Simulation summary

Crystal	Symmetry	Case	Theory	Remark	Result	observed
Ti3HfO8	C222	+2.25% uniaxial strain along [100], other dimensions held	PBEsol	-	average nearest-neighbor distance ⟨dNN⟩ 1.958 Å; d_min(Ti–first shell) 1.932 Å; distance from Ti to its farthest first-shell neighbor 2.047 Å	-
SnGeCO	P3m1	-	PW91	doubtful	electronic density of states near the Fermi level (within about 0.2 eV) 0.068 states/eV per atom	-
In2GaAlO6	P-6m2	+1.5% biaxial strain in the (11-20) plane	HSE06@PBE	-	computed direct band gap 3.297 eV	-
tin monosulfide (SnS)	-	nanosheet, +3.2% uniaxial strain along a shortest lattice vector, other dimensions held	PBEsol	doubtful: the k-points may have missed a band edge, or a crossing of bands	CBM depth below vacuum 3.4 eV	-
yttrium niobate (YNbO4)	P-4m2	-	LDA	doubtful	electron band mass 0.60 m_e	-
FeRuSi4	R-3m	-	MACE-MPA-0 (machine-learned potential)	-	volume 14 Å³ per atom	-
Ge2BC2	I4/mmm	-	PBEsol	-	electronic density of states near the Fermi level (within about 0.2 eV) 0.152 states/eV per atom	-
HfZrO4	Cmmm	+6.75% shear strain between [100] and [010]	HSE06@PBE	-	computed band gap 5.5 eV	-
Cu2Au3Pd2Si3	P2/m	-	MACE-MPA-0 (machine-learned potential)	-	volume 16 Å³ per atom	-
CsBrF6	R-3	-1.5% uniaxial strain along [0001]	PBEsol	-	lowest optical phonon frequency at Γ (imaginary shown as negative) 38.80 cm^-1; orientationally averaged electronic relative permittivity εr,∞ 2.410; long-wavelength index of refraction (isotropic average) 1.552; Δn (ne − no) 0.027	-
Ge2N2O	Cmc21	-3% biaxial strain in the (010) plane	AM05	doubtful	harmonic average of the effective mass of holes over crystal directions 1.496 m_e	-
SbAlSe2Te	R3m	-	HSE03	-	computed band gap 0.4 eV	-
Pb2CdPdLi4	R3m	-	LAK	-	electronic density of states near the Fermi level (within about 0.2 eV) 0.273 states/eV per atom	-
CdHgZn3S5	R3m	-	SevenNet-0 (machine-learned potential)	-	volume 23 Å³ per atom	-
Ga2InSb3	P3m1	-	PET-OMat-S (machine-learned potential)	-	single-crystal elastic constant C44 20.07 GPa; VRH Poisson's ratio 0.266; theoretical Vickers hardness (Hv, empirical model) 3.299 GPa; aggregate compressional wave velocity VP 3.591 km/s; transverse sound velocity vt of the polycrystalline aggregate 2.027 km/s; Debye temperature from elastic wave velocities 210.9 K	-
Sn3Se4S2	-	nanosheet, +2% uniaxial strain in its plane, at right angles to a shortest lattice vector	PBEsol	-	CBM depth below vacuum 5.4 eV	-
Ca2CoAlO5	Ima2	-	PBE+U	-	enthalpy of formation -2.8 eV atom⁻¹	-
bismutocolumbite (bismuth niobate)	-	+4.5% shear strain between [100] and [010]	HSE06	doubtful: the step to a band edge, which was taken from another method's bands, may not hold here	computed direct band gap 4.456 eV	unstrained BiNbO4 (P-1): band gap 3.36 eV (powder, diffuse reflectance)
zircon-type scandium phosphate	-	-1.5% uniaxial strain along [110]	PBE	doubtful	electron band mass 2.33 m_e	-
SnMoSe4	P-6m2	on the lattice of SnMoS4	rev-vdW-DF2	-	average nearest-neighbor distance ⟨dNN⟩ 2.613 Å; mean distance between the selenium site and the 3 closest atoms 2.613 Å	-
WTaS2Se2	-	nanosheet	PBE	-	electronic density of states near the Fermi level (within about 0.2 eV) 0.558 states/eV per atom	-
Zn4CdS5	R3m	-1.2% biaxial strain in the (10-10) plane	Stillinger-Weber (force field)	-	elastic strain energy 2.461 meV/atom; average in-plane stress (σxx + σyy)/2 (tensile > 0) -1.618 GPa	-
Ta5NbP6	P-6	-	PBE	-	volume 18 Å³ per atom	-
HgCd2S2Se	P3m1	-0.8% biaxial strain in the (0001) plane	r²SCAN	-	computed direct band gap 0.381 eV	-